{"formula": "LaCuZnIn", "sg": "F-43m, cubic", "xc": "r2SCAN", "volume [Å^3/atom]": 20.9}
{"formula": "Mg3MnSe4", "sg": "Pmn21, orthorhombic", "xc": "r²SCAN+rVV10", "volume [Å^3/atom]": 25.8}
{"formula": "MgCu4P2", "sg": "R-3m", "xc": "r2SCAN", "volume [Å^3/atom]": 13.7}
{"formula": "beta-RuP4", "sg": "P-1", "xc": "r2SCAN", "volume [Å^3/atom]": 15.6, "experimental value": "volume 15.44 Å³/atom (diffraction)"}
{"formula": "CsK2Sb2Br9", "sg": "P-3m1, trigonal", "xc": "r²SCAN+rVV10", "volume [Å^3/atom]": 35.6}
{"formula": "Sc4Ag3", "sg": "I4/mmm", "xc": "r2SCAN", "volume [Å^3/atom]": 20.8}
{"formula": "SrWN3", "sg": "C2/m, monoclinic", "xc": "r2SCAN", "volume [Å^3/atom]": 15.2}
{"formula": "Ca2Co2GeC", "sg": "Immm", "xc": "r2SCAN", "volume [Å^3/atom]": 17.5}